{"compound": "BaLaAlTiO6", "space_group": "R3", "method": "r2SCAN", "magnetic moment [Bohr magnetons per atom]": 0.00}
{"compound": "zinc vanadium oxide (ZnV2O6)", "space_group": "C2/c", "method": "r2SCAN+U", "bulk modulus K [GPa]": 10, "experiment": "ZnV2O6 (monoclinic ambient phase, C2/m): bulk modulus 129 GPa (300 K, high-pressure synchrotron powder XRD)"}
{"compound": "Mg4SnGe11Se24", "space_group": "P2", "method": "r2SCAN+rVV10", "G-modulus [GPa]": 23, "modulus of elasticity [GPa]": 58}
{"compound": "Mg3Co2 intermetallic", "space_group": "P4132", "method": "r2SCAN", "energetic preference for ferromagnetism over the lowest-lying alternative ordering [meV per magnetic atom]": 64}
{"compound": "Ni3Pt6InSn2Sb6", "space_group": "Cmcm", "method": "r2SCAN", "formation enthalpy [eV/atom]": -0.28}
{"compound": "indium aluminum nitride (InAlN2)", "space_group": "Pna21", "system": "N-site vacancy (VN)", "method": "a hydrogen-like model (on r2SCAN+rVV10's band mass)", "remark": "a hydrogen-like estimate", "donor level below the CBM (DD-RSH-CAM) [eV]": 0.03}
{"compound": "rhenium bromide (ReBr4)", "space_group": "C2/m", "method": "HSE06", "calculated E_g [eV]": 1.67}
{"compound": "cesium rhodium oxide (CsRh3O6)", "space_group": "C2/m", "system": "(100) slab", "method": "r2SCAN", "specific surface energy [J m-2]": 0.82}
{"compound": "Rb4La4Ta6ReSbO28", "space_group": "P1", "method": "r2SCAN with spin-orbit coupling", "CBM spin splitting (r2SCAN) [meV]": 8, "r2SCAN k-linear spin-splitting coefficient at the CBM [eV Å]": 0.12, "Rashba contribution to the spin texture at the conduction band edge (r2SCAN) [%]": 50, "single-axis share of the spin texture at the conduction band minimum in r²SCAN [%]": 100, "overall weight of one spin axis in the CB-edge spin texture with the r2SCAN meta-GGA [%]": 68, "valley splitting at the valence band maximum (r2SCAN) [meV]": 0.000}
{"compound": "Sr2Ca2NiFeMo2O12", "space_group": "P21/c", "method": "r2SCAN", "volume per atom [Å^3/atom]": 11.8}
{"compound": "PdPbSn intermetallic", "space_group": "Cmce", "system": "(311) slab", "method": "r2SCAN", "specific surface energy [J m-2]": 0.52}
{"compound": "Mg3Pt7Au4 intermetallic", "space_group": "Cmmm", "method": "r2SCAN", "density ρ [g/cm³]": 16.61, "decomposition energy ΔE_d (compound minus competing phases) [meV/atom]": 6, "atomization energy per atom [eV/atom]": 4.68, "D(E_F) [per eV per atom]": 0.53}
{"compound": "copper chromium oxide (CuCr2O7)", "space_group": "C2/c", "method": "r2SCAN+U+rVV10", "volume per atom [Å^3/atom]": 13.9}
{"compound": "gadolinium bismuth copper oxide (GdBi23Cu8O48)", "space_group": "C2", "method": "r2SCAN+U", "formation enthalpy [eV/atom]": -1.23}
{"compound": "titanium tin oxide (Ti7Sn3O20)", "space_group": "Cmmm", "method": "r2SCAN", "volume per atom [Å^3/atom]": 10.9}
{"compound": "calcium tin selenide (Ca3SnSe4)", "space_group": "Cmmm", "method": "r2SCAN+rVV10", "volume per atom [Å^3/atom]": 26.4}
{"compound": "Mg4GeS2", "space_group": "Fd-3m", "method": "r2SCAN", "formation enthalpy [eV/atom]": -0.87}
{"compound": "lithium samarium iron oxide (LiSm2FeO6)", "space_group": "P21/c", "system": "element: O, face: (1 0 1)", "method": "r2SCAN+U", "O vacancy formation energy E_vac at the surface [eV]": 0.80}
{"compound": "Pd2Bi intermetallic", "space_group": "P63/mmc", "method": "r2SCAN+rVV10", "volume per atom [Å^3/atom]": 18.4}
{"compound": "CsAgZrSeS2", "space_group": "P21/m", "method": "r2SCAN", "magnetic moment [Bohr magnetons per atom]": 0.00}
{"compound": "cadmium iodide (CdI2)", "space_group": "P42/nmc", "method": "r2SCAN+rVV10", "volume per atom [Å^3/atom]": 40.6, "experiment": "CdI2 (P3m1): volume 35.47 Å³/atom (diffraction)"}
{"compound": "Ca6Cd2As2S5", "space_group": "R-3m", "method": "r2SCAN+rVV10", "formation enthalpy [eV/atom]": -1.87}
{"compound": "RbKTa2Te2O12", "space_group": "C2221", "method": "HSE06", "volume per atom [Å^3/atom]": 15.0}
{"compound": "Ba3Ca3CuSb2", "space_group": "P-62m", "method": "r2SCAN", "bulk modulus K [GPa]": 29}
{"compound": "ZnGe8N10", "space_group": "R-3", "method": "HSE06", "calculated E_g [eV]": 3.00}
{"compound": "cesium potassium yttrium hydride (Cs2KYH6)", "space_group": "P21", "method": "HSE06", "calculated E_g [eV]": 3.55}
{"compound": "HgCd2Se2S", "space_group": "Cmc21", "system": "Ag interstitial (Ag_i)", "method": "r2SCAN+rVV10", "V(host + one Ag atom) − V(host) [Å3]": 17.7, "change in total cell magnetisation on addition of one silver atom [μ_B]": 0.00}
{"compound": "C14 ZrAl2", "space_group": "P63/mmc", "system": "(0001) surface", "method": "r2SCAN", "specific surface energy [J m-2]": 1.67}
{"compound": "YAg4SnSb2Te8", "space_group": "C2/m", "method": "r2SCAN", "volume per atom [Å^3/atom]": 28.5}
{"compound": "TaHSe2", "space_group": "R3m", "method": "r2SCAN+rVV10", "calculated E_g [eV]": 1.87}
{"compound": "ZnGaSbTe", "space_group": "Pmn21", "system": "(010) surface", "method": "r2SCAN+rVV10", "ionization potential (IP) [eV]": 4.77}
{"compound": "KLaMgTeO6", "space_group": "Pc", "method": "r2SCAN", "formation enthalpy [eV/atom]": -2.40}